{"compound": "CsTiBr3", "space_group": "P63/mmc, hexagonal", "method": "PBEsol", "electronic density of states near the Fermi level (within about 0.4 eV) [states/eV per atom]": 0.521, "spin polarization near the Fermi level [%]": 73.77, "largest local spin magnetic moment μ_spin [μB]": 0.919}
{"compound": "ordered Sn0.125Si0.375Ge0.5", "space_group": "R3m, rhombohedral", "system": "neutral Ge-site vacancy (site 1 of 4), 32-atom host supercell", "method": "PBE", "electronic density of states near the Fermi level (within about 0.4 eV) [states/eV per atom]": 0.176}
{"compound": "hexagonal barium cobaltite", "method": "PBEsol", "electronic density of states near the Fermi level (within about 0.4 eV) [states/eV per atom]": 0.446, "spin polarization near the Fermi level [%]": -72.46, "largest local spin magnetic moment μ_spin [μB]": 0.776, "lab value": "ordered moment 0.53 μB (for Co, by neutron diffraction, on a powder)"}
{"compound": "Nb2CSn MAX phase", "space_group": "P63/mmc", "method": "PBEsol", "electronic density of states near the Fermi level (within about 0.4 eV) [states/eV per atom]": 0.484}
{"compound": "ordered Zr0.5Ti0.5VSi4", "space_group": "C222, orthorhombic", "method": "WC", "electronic density of states near the Fermi level (within about 0.4 eV) [states/eV per atom]": 0.345}
{"compound": "Mo6TlSe8", "space_group": "R-3, rhombohedral", "method": "GFN1-xTB (tight binding)", "electronic density of states near the Fermi level (within about 0.4 eV) [states/eV per atom]": 0.842}
{"compound": "lithium iron arsenide", "space_group": "P4/nmm, tetragonal", "system": "substitutional Mg impurity at the Li site, site fraction 1/8", "method": "PBE", "remark": "doubtful", "electronic density of states near the Fermi level (within about 0.4 eV) [states/eV per atom]": 0.620, "spin polarization near the Fermi level [%]": -7.28, "M_tot per cell [μB]": 2.39, "largest local spin magnetic moment μ_spin [μB]": 1.330}
{"compound": "WMoN2", "space_group": "P3m1", "system": "S substituting for N (site 1 of 8), 4.17% S", "method": "PBEsol", "electronic density of states near the Fermi level (within about 0.4 eV) [states/eV per atom]": 0.407}
{"compound": "NbWMo2S8", "space_group": "P1, triclinic", "method": "GFN1-xTB (tight binding)", "electronic density of states near the Fermi level (within about 0.4 eV) [states/eV per atom]": 0.343}
{"compound": "NaPt3B", "space_group": "P6/mmm, hexagonal", "system": "substitutional Se impurity at the B site, 25% Se-doped", "method": "LAK", "electronic density of states near the Fermi level (within about 0.4 eV) [states/eV per atom]": 0.313}
{"compound": "Si2CGe", "space_group": "Pmm2, orthorhombic", "system": "substitutional O impurity at the C site, site fraction 1/8", "method": "vdW-DF-cx", "electronic density of states near the Fermi level (within about 0.4 eV) [states/eV per atom]": 0.087}
{"compound": "Mg3LiAu2", "space_group": "P-3m1, trigonal", "method": "r²SCAN", "electronic density of states near the Fermi level (within about 0.4 eV) [states/eV per atom]": 0.265}
{"compound": "ZrTaC2", "space_group": "P4/mmm, tetragonal", "system": "neutral C-site vacancy (next to 2 Ta and 4 Zr), (001)-oriented, in-plane biaxial strain of -1.6%, supercell size 32 atoms", "method": "PBE", "remark": "doubtful", "electronic density of states near the Fermi level (within about 0.4 eV) [states/eV per atom]": 0.273}
{"compound": "Pt3TeSe5", "space_group": "P3m1, trigonal", "system": "substitutional Sb impurity at the Se site (site 2 of 5), site fraction 1/20", "method": "PBE+D3(BJ)", "electronic density of states near the Fermi level (within about 0.4 eV) [states/eV per atom]": 0.306}
{"compound": "NbMo3S8", "space_group": "Pmm2, orthorhombic", "system": "substitutional P impurity at the S site (site 3 of 4), 12.5% P-doped", "method": "LDA (VWN)", "remark": "doubtful", "electronic density of states near the Fermi level (within about 0.4 eV) [states/eV per atom]": 0.396}
{"compound": "ordered ZrSi0.5Ge0.5", "space_group": "P21/m, monoclinic", "method": "PBEsol", "electronic density of states near the Fermi level (within about 0.4 eV) [states/eV per atom]": 0.329}
{"compound": "Ti3MoSi8", "space_group": "C2, monoclinic", "system": "substitutional Hf impurity at the Ti site (site 2 of 2), site fraction 1/15", "method": "AM05", "electronic density of states near the Fermi level (within about 0.4 eV) [states/eV per atom]": 0.414}
{"compound": "Ta3AlC2 MAX phase", "method": "LAK", "electronic density of states near the Fermi level (within about 0.4 eV) [states/eV per atom]": 0.157}
{"compound": "Zr4WC5", "space_group": "R-3m", "system": "neutral C vacancy (site 3 of 3), 30-atom cell", "method": "PBE", "electronic density of states near the Fermi level (within about 0.4 eV) [states/eV per atom]": 0.216}
{"compound": "Si8C7Ge", "space_group": "Pm, monoclinic", "method": "PBE+D3(BJ)", "electronic density of states near the Fermi level (within about 0.4 eV) [states/eV per atom]": 0.083}
{"compound": "Nb2Cd3SbP3", "space_group": "R3m", "method": "r²SCAN", "electronic density of states near the Fermi level (within about 0.4 eV) [states/eV per atom]": 0.573}
{"compound": "ScInZr2N4", "space_group": "R3m", "system": "neutral In-on-Zr antisite (site 1 of 2), 32-atom cell", "method": "PBEsol", "electronic density of states near the Fermi level (within about 0.4 eV) [states/eV per atom]": 0.179}
{"compound": "MgCu2Sn", "space_group": "P63/mmc", "system": "Bi substituting for Sn, 1 in 6", "method": "PBE", "electronic density of states near the Fermi level (within about 0.4 eV) [states/eV per atom]": 0.301}
{"compound": "SnCuPF", "space_group": "P4/mmm", "method": "PBE", "electronic density of states near the Fermi level (within about 0.4 eV) [states/eV per atom]": 0.176}
{"compound": "ZrTiSi2", "space_group": "Pm", "system": "Ta substituting for Ti (site 3 of 4), 25% Ta", "method": "SCAN", "remark": "doubtful: the average over energy may be far from the value at the Fermi level itself, and can even change the other way", "electronic density of states near the Fermi level (within about 0.4 eV) [states/eV per atom]": 0.348}
{"compound": "fcc cadmium", "method": "PBE", "remark": "doubtful", "electronic density of states near the Fermi level (within about 0.4 eV) [states/eV per atom]": 0.377}
{"compound": "HgGeSb2", "space_group": "R3m", "system": "S substituting for Sb (next to 3 Ge and 1 Hg), 1 in 14", "method": "LDA", "electronic density of states near the Fermi level (within about 0.4 eV) [states/eV per atom]": 0.336}
{"compound": "Ti2AlN3", "space_group": "P-1, triclinic", "system": "neutral N-site vacancy (site 3 of 4), 36-atom host supercell", "method": "r²SCAN", "electronic density of states near the Fermi level (within about 0.4 eV) [states/eV per atom]": 0.257}
{"compound": "YSc5N6", "space_group": "P-3m1, trigonal", "system": "neutral N-site vacancy (site 2 of 3), 36-atom host supercell", "method": "PBE", "electronic density of states near the Fermi level (within about 0.4 eV) [states/eV per atom]": 0.132}
{"compound": "ordered HfTi0.5Zr1.5N2", "space_group": "Cm, monoclinic", "method": "PBE", "electronic density of states near the Fermi level (within about 0.4 eV) [states/eV per atom]": 0.559}
{"compound": "MnFeP2Te6", "system": "two-dimensional crystal", "method": "PBE", "electronic density of states near the Fermi level (within about 0.4 eV) [states/eV per atom]": 0.625, "largest local spin magnetic moment μ_spin [μB]": 2.957}
{"compound": "MgZn2-type ZrRe2", "system": "neutral Re-site vacancy (site 1 of 2), 36-atom host supercell", "method": "r²SCAN", "remark": "doubtful: the average over energy may be far from the value at the Fermi level itself, and can even change the other way", "electronic density of states near the Fermi level (within about 0.4 eV) [states/eV per atom]": 0.809}